Task: estimate the HSEsol result for CsK2ScP2O8 (P-3m1) (+2.4% uniaxial strain along [11-20]).
Answer: calculated band gap 6.0 eV

Q: What does r²SCAN give for TaHfSi2 (P4/mmm, #123)?
A: The resistivity times mean free path, ρλ (in the basal plane) is 7.436 10⁻¹⁶ Ω m² and the resistivity times mean free path, ρλ (along c) is 7.761 10⁻¹⁶ Ω m².

Task: estimate the LDA result for ordered Cd0.5Zn0.5Se0.75Te0.25 (R3m, #160) (remark: without LO-TO splitting).
Answer: top optical phonon 235 cm⁻¹

Task: estimate the WC result for SrNbP2O8 (C2/m).
Answer: energy of formation -2.6 eV per atom

Q: What does PBEsol give for BaSb2O6 (Pbam, #55)?
A: The volume is 14 Å³ per atom.
Experimentally, BaSb2O6 (P-31m) has a volume of 15.59 Å³/atom (294 K, diffraction).

Task: estimate the PBEsol result for ZnCa3O4 (I4/mmm, #139).
Answer: elastic constant C33 254.6 GPa, elastic constant C44 75.27 GPa, Poisson's ratio (Hill average) 0.249, longitudinal speed of sound in a polycrystal 7.420 km/s, transverse speed of sound in a polycrystal 4.292 km/s and elastic Debye temperature 609.7 K

Q: What does r²SCAN give for MgTe (R3m, #160) (remark: without LO-TO splitting)?
A: The top optical phonon is 279 cm⁻¹.

Task: estimate the HSE12+SOC result for Rh4Y3La (Cm, #8).
Answer: density of states within about 0.4 eV of the Fermi level 0.272 states/eV per atom and energy of mixing from LaRh and YRh in the Cmcm structure 7.545 meV/atom

Task: estimate the LDA result for AlTi (P21/m, #11) (remark: doubtful).
Answer: mean Fermi velocity 2.197 10⁵ m/s

Q: What does SOGGA give for PdKCsGe2 (P-6m2, #187) (ε_biax = +2% in the (10-10) plane)?
A: The energy relative to the unstrained cell is 8.017 meV/atom and the mean in-plane stress, positive in tension is 1.549 GPa.

Task: estimate the PBEsol result for BiTi4Hf4AsSb2 (Amm2, #38).
Answer: calculated band gap 0.0 eV

Task: estimate the PET-OMat-S (machine-learned potential) result for Ga2B2N3As (Cm, #8).
Answer: lowest optical phonon at the zone centre (negative if imaginary) -200.0 cm⁻¹